First-principles data

| Compound | Space group | Case | Functional | Remark | Result | measured |
|---|---|---|---|---|---|---|
| tetragonal Fr$_{6}$Te$_{2}$S | I4/mmm, No. 139 | - | r2SCAN+rVV10 | - | mass per unit volume 5.38 g cm⁻³; energy above the convex hull of competing phases 36 meV atom⁻¹ | - |
| monoclinic MgNiZrO$_{4}$ | P2, No. 3 | - | r2SCAN+U | the magnetic order is undecided | total magnetic moment per atom 0.06 μ_B/atom | - |
| tetragonal HfAgSn$_{2}$ | P4/mmm, No. 123 | - | DFT (r2SCAN) | - | average volume per atom 23.6 A^3/atom | - |
| rhombohedral MnFe$_{2}$O$_{4}$ | R3m, No. 160 | - | r2SCAN+U+rVV10 | - | calculated band gap 0.80 eV | MnFe2O4 (Fd-3m): band gap = 1.5 eV (nanostructure, 6 nm, diffuse reflectance) |
| TlAgF4 | P21/c | - | DFT (r2SCAN) | - | ΔH$_{f}$ -1.73 eV/atom | - |
| monoclinic TiPdAu$_{3}$ | Cm, No. 8 | - | DFT (r2SCAN) | - | shear modulus of elasticity 57 GPa; Young's modulus of elasticity 155 GPa | - |
| orthorhombic CaSn$_{2}$ | Cmcm, No. 63 | - | r2SCAN+rVV10 | - | mass per unit volume 5.66 g cm⁻³; energy above the convex hull of competing phases 95 meV atom⁻¹; E$_{coh}$ per atom 3.49 eV/atom; electronic density of states at the Fermi level N(E$_{F}$) 0.55 per eV per atom | - |
| orthorhombic La$_{2}$MgPtSe$_{5}$ | Pnma, No. 62 | - | r2SCAN+rVV10 | - | mass per unit volume 7.00 g cm⁻³; energy above the convex hull of competing phases 16 meV atom⁻¹; E$_{coh}$ per atom 5.03 eV/atom | - |
| Dy1 F6 K3 | P-62m | - | DFT (r2SCAN) | 4f levels left out | calculated band gap 6.78 eV | - |
| half-Heusler CoMnTe | - | - | DFT (r2SCAN) | - | mass per unit volume 8.03 g cm⁻³; energy above the convex hull of competing phases 243 meV atom⁻¹; E$_{coh}$ per atom 3.56 eV/atom; electronic density of states at the Fermi level N(E$_{F}$) 0.41 per eV per atom | - |
| triclinic Pr$_{6}$CoBr$_{10}$ | P$\bar{1}$, No. 2 | - | hybrid DFT (HSE06) | 4f levels left out | calculated lowest direct bandgap 0.82 eV | - |
| Cu2OF2 | Fddd | - | r2SCAN+U+rVV10 | - | calculated band gap 2.36 eV | - |
| orthorhombic Co$_{3}$Ga$_{2}$Ge (100) | Cmmm, No. 65 | - | DFT (r2SCAN) | - | electron work function 4.68 eV | - |
| rhombohedral U$_{3}$N$_{5}$ | R$\bar{3}$m, No. 166 | - | DFT (r2SCAN) | - | maximum atomic magnetic moment μ$_{max}$ 1.06 μ_B; magnetization 0.33 T; abs(P(E$_{F}$)) 100 %; energy advantage of parallel spin alignment over the best alternative arrangement 63 meV per magnetic atom | - |
| Zn2Sn2O5 | Cmcm | no spin | r2SCAN+U+rVV10 | - | ΔH$_{f}$ -1.66 eV/atom | - |
| monoclinic ScAlTiO$_{5}$ | Cc, No. 9 | - | DFT (r2SCAN) | - | ΔH$_{f}$ -3.45 eV/atom | - |
| tetragonal Mn$_{4}$Tl$_{3}$As$_{4}$ (001) | I4/mmm, No. 139 | - | DFT (r2SCAN) | - | electron work function 3.48 eV | - |
| monoclinic Mn$_{3}$Co$_{2}$Ge$_{5}$ | P2$_{1}$/m, No. 11 | - | DFT (r2SCAN) | - | maximum atomic magnetic moment μ$_{max}$ 4.03 μ_B; magnetization 0.86 T; abs(P(E$_{F}$)) 67 %; energy advantage of parallel spin alignment over the best alternative arrangement 9 meV per magnetic atom | - |
| orthorhombic Y$_{2}$Fe$_{3}$Si$_{4}$ | Cmcm, No. 63 | - | DFT (r2SCAN) | - | compression modulus 122 GPa | - |
| VCu2Zn | P4/mmm | - | DFT (r2SCAN) | - | total magnetic moment per atom 0.00 μ_B/atom | - |
| triclinic MnFe$_{3}$O$_{2}$(PO$_{4}$)$_{2}$ | P$\bar{1}$, No. 2 | - | a test of r2SCAN+U's magnetic order (no splitting calculated) | not an altermagnet | mean AM spin splitting at the HSE06 level 0.000 eV | - |
| Gd1 O4 Zr1 | Pbam | - | r2SCAN+rVV10 | - | mass per unit volume 7.41 g cm⁻³; energy above the convex hull of competing phases -3 meV atom⁻¹; E$_{coh}$ per atom 7.12 eV/atom | - |
| NaTcO(AsO4) | Pnma | (001) surface | DFT (r2SCAN) | - | specific surface energy 0.59 J m-2 | - |
| trigonal Cr$_{2}$Si | P$\bar{3}$m1, No. 164 | - | DFT (r2SCAN) | - | average volume per atom 12.0 A^3/atom | - |